First-principles data

Ca₂Pt₆Pd₂P in Cm, Au dopant on a Pt site (Au_Pt) (8-fold site), 1 in 18; DFT-r2SCAN; lattice parameter along the a axis 5.365 Å; unit cell dimension b 17.40 Å; cell length c 4.258 Å; average distance from the dopant site to its 8 nearest neighbors 2.729 Å; change in average atomic volume 0.449 %
MgHfNi4 in F-43m; DFT-r2SCAN; lattice parameter along the a axis 6.777 Å
HfZrN2 in P-6m2, Ta substituting for Zr, 1 in 9; DFT-r2SCAN; lattice parameter along the a axis 3.152 Å; cell length c 5.458 Å; average distance from the dopant site to its 6 nearest neighbors 2.231 Å; change in average atomic volume -0.794 %
caesium zirconate in Cmcm; DFT-PBEsol; lattice parameter along the a axis 11.22 Å; unit cell dimension b 7.617 Å; cell length c 5.910 Å
ScHf₂N₃ in P3̄m1, Zr dopant on a Hf site (Zr_Hf), 1 in 8; DFT-r2SCAN; lattice parameter along the a axis 3.198 Å; cell length c 7.824 Å; average distance from the dopant site to its 6 nearest neighbors 2.287 Å; change in average atomic volume 0.365 %
SnGe in C2/m; DFT-r2SCAN; lattice parameter along the a axis 6.215 Å; unit cell dimension b 5.617 Å; cell length c 6.142 Å; density ρ 6.847 g cm⁻³; average nearest-neighbour interatomic distance 2.723 Å; conventional unit cell angle β 120.0 °
BiIn₂SbTe₆ in Pm; r2SCAN+D3(BJ); lattice parameter along the a axis 7.436 Å; unit cell dimension b 4.298 Å; cell length c 10.52 Å; density ρ 6.743 g cm⁻³; average nearest-neighbour interatomic distance 2.965 Å; conventional unit cell angle β 103.8 °
RbNaCdTe₂ in Cccm; DFT-PBEsol; lattice parameter along the a axis 6.792 Å; unit cell dimension b 15.18 Å; cell length c 6.737 Å; density ρ 4.554 g cm⁻³; average nearest-neighbour interatomic distance 3.101 Å; mean interatomic distance between tellurium and its 4 nearest neighbouring atoms 2.975 Å
InGa3Te3Se in P3m1, Bi substituting for Se, 1 in 4; r2SCAN+D3(BJ); lattice parameter along the a axis 4.098 Å; cell length c 16.90 Å; average distance from the dopant site to its 3 nearest neighbors 2.816 Å; change in average atomic volume 1.139 %
TaW₃Mo₂ in P4/mmm, Fe dopant on a W site (Fe_W) (next to 4 Mo and 4 W), 1 in 12; DFT-r2SCAN; lattice parameter along the a axis 3.171 Å; cell length c 9.530 Å; average distance from the dopant site to its 8 nearest neighbors 2.720 Å; change in average atomic volume -0.751 %
La₂Ir₃PdAl₄ in P4̄m2, Au dopant on a Pd site (Au_Pd), 1 in 4; DFT-r2SCAN; lattice parameter along the a axis 4.254 Å; cell length c 10.54 Å; average distance from the dopant site to its 4 nearest neighbors 2.541 Å; change in average atomic volume 0.314 %
titania(B); DFT-HSE06; lattice parameter along the a axis 12.17 Å; unit cell dimension b 3.724 Å; cell length c 6.538 Å; density ρ 3.746 g cm⁻³; average nearest-neighbour interatomic distance 1.844 Å; conventional unit cell angle β 107.0 °; vs experiment: a = 12.179, b = 3.741, c = 6.525 Å (powder, diffraction, on the paper's own axes), density = 3.73 g/cm³ (TiO2(B), monoclinic)
Zr3InB in Pm-3m; DFT-r2SCAN; lattice parameter along the a axis 4.657 Å
Ni2In3 in P-3m1, Cu substituting for Ni, 1 in 12; DFT-r2SCAN; lattice parameter along the a axis 4.383 Å; cell length c 5.318 Å; average distance from the dopant site to its 11 nearest neighbors 2.779 Å; change in average atomic volume 0.550 %
1T-silicon ditelluride in P3̄m1, Bi dopant on a Te site (Bi_Te), 1 in 36; r2SCAN+D3(BJ); lattice parameter along the a axis 3.776 Å; cell length c 6.741 Å; average distance from the dopant site to its 3 nearest neighbors 2.840 Å; change in average atomic volume -0.173 %
In₃AlAsSb₃ in P3m1, Si dopant on an As site (Si_As), 1 in 4; DFT-r2SCAN; lattice parameter along the a axis 4.443 Å; cell length c 14.89 Å; average distance from the dopant site to its 4 nearest neighbors 2.569 Å; change in average atomic volume -0.556 %